LuIn3 (space group Pm-3m) by CHGNet 0.3.0 (machine-learned potential) => average volume per atom 24.5 Å3/atom; vs experimental value: volume 23.59 Å³/atom (diffraction)